According to PBEsol, CaMg₃Ge₈O₂₀ (space group Pm) has a volume of 10.3 Å³ per atom.
At the r2SCAN level, CsPbBr3 (space group Cmcm) (-1% uniaxial strain along [100]) shows a volume of 38.7 Å³ per atom. Experimentally, unstrained CsPbBr3 (Pnma) has a volume of 39.66 Å³/atom (293 K, diffraction).
According to PBEsol, Sc3Au2Zn2Ge2 (space group Cm) has a volume of 17.5 Å³ per atom.
At the HSE06 level, AgAlClBr₃ (space group P1) shows a volume of 35.1 Å³ per atom.
According to PBEsol, Sr₄AuIn₃ (space group Pmm2) (remark: doubtful: it relaxed to a cell whose proportions differ from the given one's by over 8%) has a volume of 32.6 Å³ per atom.
According to HSE06, KAlSeTe (space group Cc) has a volume of 32.8 Å³ per atom.
According to r2SCAN+D3(BJ), AlB₂N₃ (space group P3̄m1) has a volume of 11.0 Å³ per atom.
At the r2SCAN level, Sr₈SnPbO₁₂ (space group R3̄) (under uniaxial strain of +1% in the [112̄0] direction) shows a volume of 15.9 Å³ per atom.